Q: What does MACE-MPA-0 (machine-learned potential) give for L10 AgPd?
A: The volume is 17 Å3/atom.

Q: What does LDA give for Mo₂N(101̄1) in R3̄m (7.3 Å thick layer)?
A: The average DOS within approximately ±0.2 eV of the Fermi level is 0.638 states/eV per atom.

Q: What does PBEsol give for MoSi₄W(110) in P4/mmm (4.5 Å thick layer)?
A: The workfunction is 4.5 eV.

Q: What does r2SCAN give for BrCrS in Pmmn?
A: The highest spin magnetic moment among all atomic sites is 2.821 μ_B.
As measured, BrCrS (Pmmn) has an ordered moment of 3.09 μB (orthorhombic FeOCl-type, for Cr, 1.8 K, neutron powder diffraction).